DFT results

At the DFT (PBE) level, Ni$_{2}$Ti$_{2}$As$_{3}$F$_{3}$ (space group R3) shows a formation energy per atom of -1.20 eV atom⁻¹.

At the WC level, an isolated sheet of CoBr$_{2}$ (cobalt dibromide) (uniaxially strained by +2.4% along a shortest lattice vector, transverse dimensions unchanged) shows an average DOS within approximately ±0.2 eV of the Fermi level of 1.514 states/eV per atom, a spin polarisation near the Fermi level of -86.08 % and a max. atomic spin moment m$_{s}$ of 2.402 μB.

According to DFT (PBEsol), CrBiMoSb$_{3}$ (space group Pm) (ε_[100] = -1.2%, uniaxial) has a cell parameter a of 6.105 angstrom, a b lattice parameter of 3.228 angstrom, a c-axis length of 7.008 angstrom, a crystal density of 8.687 g/cm^3, an average distance from each atom to its closest neighbor of 2.705 angstrom and a shortest center-to-vertex distance in the Mo coordination polyhedron of 2.702 angstrom.

At the SevenNet-l3i5 (machine-learned potential) level, cubic argentous oxide shows an average volume per atom of 18.9 Å³/atom. Experimentally, Ag2O (Pn-3m) has a volume of 17.50 Å³/atom (diffraction).

At the MACE-MPA-0 (machine-learned potential) level, HfTaCSi (space group P4/mmm) shows a formation energy per atom of -0.24 eV atom⁻¹.

According to PW91, ZrTaSiGe (space group Pmm2) has an average DOS within approximately ±0.2 eV of the Fermi level of 0.410 states/eV per atom.

At the DFT (PBEsol) level, AgNiCu2 (space group R-3m) (on the lattice of CoNiCu2) shows a (ρλ)_ab of 6.492 10⁻¹⁶ Ω m² and an out-of-plane (c-axis) ρλ product of 9.967 10⁻¹⁶ Ω m².

At the PBE+D3(BJ) level, 1T-hafnium disulphide (biaxially strained by -2% in the (0001) plane) shows a strain-induced change in total energy of 9.897 meV atom⁻¹ and an average in-plane stress (σ$_{xx}$ + σ$_{yy}$)/2 (tensile > 0) of -3.691 GPa.

According to PBE+D3(BJ), SiS2-type beryllium bromide (uniaxially strained by +3% along [001], zero transverse strain) has an ε(0) of 4.1.

According to HSE06 hybrid DFT, Li2TaVO6 (space group P4/m) has a calculated E$_{g}$^dir of 2.140 eV.

At the r2SCAN meta-GGA level, KScSn2O6 (space group Amm2) shows a harmonic mean of the directional hole effective masses of 1.636 m0.

According to DFT-LDA, wurtzite CdTe (space group P63mc) has an electron effective mass of 0.05 m0. In experiments on CdTe (F-43m), the electron mass is 0.096 m_e (298 K, density-of-states).

At the DFT-LDA level, Cs2Ge2Cl3Br3 (space group Cm) (+2.25% shear strain between [001] and [010]) shows a calculated band gap of 0.23 eV.

According to SevenNet-0 (machine-learned potential), Sc$_{2}$InGaO$_{6}$ (space group P$\bar{3}$m1) (biaxially strained by +2% in the (0001) plane) has an average volume per atom of 13.0 Å³/atom.

According to r2SCAN meta-GGA, TiZr$_{2}$O$_{6}$ (space group P$\bar{3}$m1) (keeping the HfZr$_{2}$O$_{6}$ lattice) has a calculated E$_{g}$^dir of 2.337 eV.

According to DFT (PBEsol), Cr3Si-type Mo$_{3}$Pt (ε_[111] = -1.6%, uniaxial) has an average DOS within approximately ±0.2 eV of the Fermi level of 0.998 states/eV per atom, a strain-induced change in total energy of 1.778 meV atom⁻¹ and a uniaxial stress (tension positive) of -2.465 GPa.